Computed values

Within PBEsol, W2MoN3 (P-6m2, No. 187) (remark: without LO-TO splitting) is found to have a highest zone-center phonon frequency of 502 cm⁻¹.
hexagonal lanthanum oxysulfide (P-3m1, No. 164) was studied in PET-OMat-S+D3(BJ) (machine-learned potential), where its volume equals 19 Å³ per atom. Experimentally, it has a volume of 19.70 Å³/atom (diffraction).